{"compound": "Co2IrAl3", "space_group": "P-3m1", "method": "LAK", "remark": "doubtful: it includes the strain energy of another functional's geometry", "formation energy [eV/atom]": -0.7}
{"compound": "B2 ScPt", "space_group": "Pm-3m", "method": "revPBE", "formation energy [eV/atom]": -1.2, "experimental value": "formation enthalpy = -209.6 kJ/mol"}
{"compound": "B19 MoIr", "space_group": "Pmma", "method": "r²SCAN", "formation energy [eV/atom]": -0.3}
{"compound": "vanadium diantimonide", "space_group": "I4/mcm", "method": "MACE-MPA-0 (machine-learned potential)", "formation energy [eV/atom]": -0.1}
{"compound": "ZrSiC2", "space_group": "R3m", "method": "PBEsol", "formation energy [eV/atom]": 0.0}
{"compound": "AlGaP2", "space_group": "P-4m2", "method": "PBEsol", "formation energy [eV/atom]": -0.5}
{"compound": "ordered WGe0.5Si0.5", "space_group": "P-6m2", "method": "r²SCAN", "formation energy [eV/atom]": 0.1}
{"compound": "TaZr2NbN4", "space_group": "P-6m2", "method": "PBEsol", "formation energy [eV/atom]": -1.6}
{"compound": "TiMoC", "space_group": "I-4m2", "method": "r²SCAN", "formation energy [eV/atom]": -0.5}
{"compound": "Ag2Sn", "space_group": "R-3m", "method": "revPBE", "formation energy [eV/atom]": 0.1}
{"compound": "Hf2CN", "space_group": "R-3m", "method": "optB88-vdW", "formation energy [eV/atom]": -1.6}
{"compound": "Mg4Ag4BiSb3", "space_group": "P-43m", "method": "PET-OMAD-S (machine-learned potential)", "formation energy [eV/atom]": -0.2}
{"compound": "Ti2NbCN2", "space_group": "I4/mmm", "method": "PBE", "formation energy [eV/atom]": -1.3}
{"compound": "RuIrPtCu", "space_group": "P3m1", "method": "PBEsol", "formation energy [eV/atom]": 0.1}
{"compound": "ordered NaI0.75Cl0.25", "space_group": "Pm-3m", "method": "PBE", "formation energy [eV/atom]": -1.4}
{"compound": "NbRuRhAl", "space_group": "P4mm", "method": "rSCAN", "remark": "doubtful: it includes the strain energy of another functional's geometry", "formation energy [eV/atom]": -0.7}